* WMo2S6, sheet: HSE03 valence band maximum below the vacuum level 6.22 eV
* Cd3Zn3TeS3Se2 (Cm), neutral S vacancy (site 3 of 3), 36-atom cell: M06-SX theoretical max. energy gap near E_F 2.166 eV, theoretical energy gap between occupied and unoccupied states 2.166 eV
* PbCdSe2 (P6_3mc), (10-10) facet, slab thickness = 7.3 Å: PET-OMat-S (machine-learned potential) surface energy 0.09 J/m²
* YSc6InN8 (P4/mmm), neutral Sc vacancy (site 2 of 3), 32-atom cell: CAM-B3LYP (remark: doubtful: the moment doesn't fit the electron count, so bands are partly filled on this k-mesh) theoretical max. energy gap near E_F 1.249 eV, theoretical energy gap between occupied and unoccupied states 0.000 eV, cell spin magnetic moment 0.750 μ_B, largest atomic spin magnetic moment 0.186 μ_B
* Ni2Cu2Al3 (R3m): DFT (LDA) density of states N(E) averaged over approximately E_F ± 0.4 eV 0.557 states/eV per atom
* Y3PtAl3Ge2 (P-62m): DFT-PBEsol (remark: without LO-TO splitting) maximum zone-center phonon frequency (no LO-TO splitting) 341 cm⁻¹
* HfFePtAl (F-43m), (110) facet, slab thickness = 10.9 Å: DFT-PBEsol (remark: doubtful) density of states N(E) averaged over approximately E_F ± 0.2 eV 0.550 states/eV per atom, spin polarization P close to the Fermi level -2.64 %, largest atomic spin magnetic moment 1.647 μ_B
* BaMgAuAg (R3m): DFT-PBEsol (remark: without LO-TO splitting) maximum zone-center phonon frequency (no LO-TO splitting) 250 cm⁻¹
* Rb2CuTaSe4 (Fddd), (010) facet, slab thickness = 10.4 Å: hybrid DFT (HSE06) theoretical E_g 2.09 eV
* HfTiGe4 (C2/m), (110) facet, slab thickness = 8.9 Å: optB88-vdW (remark: doubtful: it includes the strain energy of another functional's geometry) surface energy 1.17 J/m²
* RuIr3 (Pm-3m): vdW-DF2 density of states N(E) averaged over approximately E_F ± 0.4 eV 0.932 states/eV per atom
* YbFe4Ge2 (P42/mnm), (100) surface, 10.6 Å film: DFT (r2SCAN) (remark: doubtful: it includes the strain energy of another functional's geometry) surface energy 1.57 J/m²
* Rb2CaCdF6 (Fm-3m), In-for-Cd substitution (InCd), site fraction 1/4: rMS-RPBEl theoretical max. energy gap near E_F 4.264 eV, theoretical energy gap between occupied and unoccupied states 0.325 eV
* Ag2Zn2AlGaTe6 (P1): DFT-PBEsol average volume per atom 29.2 Å3/atom
* La2Pt2Pd4B (I4/mmm): DFT-PBEsol average volume per atom 17.0 Å3/atom
* CoPt (P4/nmm), (001) facet, slab thickness = 7.2 Å: DFT-PBEsol density of states N(E) averaged over approximately E_F ± 0.2 eV 1.187 states/eV per atom, spin polarization P close to the Fermi level -52.63 %, largest atomic spin magnetic moment 1.868 μ_B
* 4H(a)-TaSe2, Nb-for-Ta substitution (NbTa) (site 1 of 3), site fraction 1/12: DFT (r2SCAN) density of states N(E) averaged over approximately E_F ± 0.4 eV 0.645 states/eV per atom
* BaYIn2 (P4/mmm), (110) facet, slab thickness = 8.3 Å: DFT-PBEsol density of states N(E) averaged over approximately E_F ± 0.2 eV 0.669 states/eV per atom
* SrAgZn2In (Imm2), (010) facet, slab thickness = 8.7 Å: DFT (r2SCAN) theoretical E_g 0.00 eV
* SrLa3Al8 (P3m1), Zn substituting for Al (site 1 of 4), 1 in 24: DFT-PBEsol ΔE_sub 0.27 eV
* ZnAs2 (P2_1/c), Al-for-Zn substitution (AlZn) (site 1 of 2), site fraction 1/16: DFT-PBEsol theoretical max. energy gap near E_F 0.258 eV, theoretical energy gap between occupied and unoccupied states 0.000 eV; vs lab value: undoped ZnAs2 (P21/c): band gap = 0.98 eV (300 K, exciton line in transmission plus binding energy)
* Rb2MoO2S2 (C2/c), vanadium-for-Mo substitution, site fraction 1/4: TASK cell spin magnetic moment 1.004 μ_B, largest atomic spin magnetic moment 0.330 μ_B
* CuGa3As2Te2 (P-4m2), Bi substituting for As, 1 in 8: PET-OMat-S+D3(BJ) (machine-learned potential) ΔE_sub 1.00 eV
* InAlSe2 (P-1): PET-MAD-S 1.6 (machine-learned potential) min. optical phonon freq. at Γ (imag. as negative) 27.59 cm⁻¹
* NiCu2Sn4 (C2/m), (010) facet, slab thickness = 10.3 Å: r²SCAN+rVV10 density of states N(E) averaged over approximately E_F ± 0.2 eV 0.388 states/eV per atom
* Sc2SbTe (R-3m): PET-MAD-S 1.6 (machine-learned potential) Voigt–Reuss–Hill shear modulus 34.48 GPa, E_VRH 87.11 GPa, C11 107.0 GPa, C12 34.25 GPa, C13 44.35 GPa, C33 92.30 GPa
* ScAgF4 (P21/c): hybrid DFT (HSE06) theoretical E_g 4.30 eV
* InMnI3, (110) film, about 8 Å thick (on the ordered crystal's own axes), with Cl for the outermost I: DFT (r2SCAN) net spin moment 1.00 μ_B/atom
* Ta3Mo3C4 (P4mm), neutral Ta vacancy defect (VTa) (site 1 of 3), 40-atom simulation cell: r²SCAN+SOC density of states N(E) averaged over approximately E_F ± 0.4 eV 0.437 states/eV per atom
* Ca4Al3Si (Pmm2), neutral Al antisite on the Si site (AlSi), 32-atom simulation cell: hybrid DFT (HSE06) density of states N(E) averaged over approximately E_F ± 0.4 eV 0.471 states/eV per atom
* Ba6PtNi (P-31c), Co-for-Pt substitution (CoPt), site fraction 1/4: DFT (r2SCAN) unit cell dimension a 7.771 Å, unit-cell parameter c 14.82 Å, average bond length at the dopant site (6 nearest neighbors) 3.054 Å, lattice volume change on a per-atom basis -1.248 %
* Ta4Te5S3 (Pm): OFR2 (remark: doubtful: it includes the strain energy of another functional's geometry) energy relative to the composition-weighted average of TaS2 and TaTe2 in their R3m forms 6.673 meV/atom